1. simple cubic Sb, under 1.5 GPa: PBEsol average volume per atom 28.1 Å^3/atom [measured: Sb (Pm-3m) at ambient pressure: volume 31.55 Å³/atom (diffraction)]
2. orthorhombic TiNi2Zn intermetallic [No. 47]: PBE average volume per atom 12.9 Å^3/atom
3. Ga3AlO6 [R3]: SevenNet-l3i5 (machine-learned potential) average volume per atom 9.7 Å^3/atom
4. TaMn2 [P63/mmc]: PBE average volume per atom 13.2 Å^3/atom [measured: volume 13.26 Å³/atom (diffraction)]
5. cubic ordered CuI0.25Cl0.75 [No. 215], under biaxial strain of -2% in the (111) plane: GFN1-xTB (tight binding) average volume per atom 22.5 Å^3/atom
6. AuFeTe2 [P-6m2], at 2 GPa: SevenNet-l3i5 (machine-learned potential) average volume per atom 27.5 Å^3/atom
7. hexagonal tantalum molybdenum telluride (Ta3MoTe8) [No. 187]: optB88-vdW average volume per atom 28.5 Å^3/atom
8. orthorhombic barium gadolinium tungsten oxide (Ba3Gd2WO9) [No. 71]: PBE+U average volume per atom 16.5 Å^3/atom